According to PET-MAD-S 1.6 (machine-learned potential), Sc₄Au₂HgAl in C2/m, #12 has an average volume per atom of 20.0 A^3/atom.
At the DFT (PBEsol) level, CaRhSb₂ in P4/nmm, #129 shows an average volume per atom of 23.1 A^3/atom.
At the DFT (PBEsol) level, Nb3VMo2Si2 in Pmm2 shows an average volume per atom of 15.0 A^3/atom.
At the rSCAN level, NiRhAl4 in P4/mmm shows an average volume per atom of 15.7 A^3/atom.
When MnB2 (P6/mmm) is measured, the volume is 7.93 Å³/atom (diffraction). At the SevenNet-l3i5 (machine-learned potential) level, MnB2 in C2/m shows an average volume per atom of 7.6 A^3/atom.
At the DFT (r2SCAN) level, Ta₂TiFe₃As₃ in Amm2, #38 (remark: doubtful: it relaxed to a cell whose proportions differ from the given one's by over 8%) shows an average volume per atom of 14.2 A^3/atom.
At the PET-OMat-S (machine-learned potential) level, SrRu2O6 in P-31m shows an average volume per atom of 14.1 A^3/atom.
At the PET-MAD-S 1.6 (machine-learned potential) level, ordered In₀.₈Ga₀.₂P₀.₄As₀.₆ in C2, #5 shows an average volume per atom of 26.1 A^3/atom.
When NbRh (P4/mmm) is measured, the volume is 15.38 Å³/atom (diffraction). At the DFT (r2SCAN) level, NbRh in Pmma, #51 shows an average volume per atom of 15.6 A^3/atom.
According to MACE-MPA-0 (machine-learned potential), Nb₅S₂ in I4/mmm, #139 has an average volume per atom of 18.2 A^3/atom.
At the DFT (PBEsol) level, Pd2Pt6Si in Immm shows an average volume per atom of 14.6 A^3/atom.
At the DFT (r2SCAN) level, Fr₄NaAg₃S₄ in C2/m, #12 shows an average volume per atom of 35.7 A^3/atom.
According to PET-MAD-S 1.6 (machine-learned potential), Sr₂N₂F in C2/c, #15 has an average volume per atom of 17.9 A^3/atom.
At the PET-OMat-S (machine-learned potential) level, HfMoNb in P4/nmm, #129 shows an average volume per atom of 18.6 A^3/atom.
According to MACE-MPA-0 (machine-learned potential), Ni2AuGa in Pmma has an average volume per atom of 13.3 A^3/atom.
According to MACE-MPA-0 (machine-learned potential), In₄Hf₃O₁₂ in P1, #1 has an average volume per atom of 12.6 A^3/atom.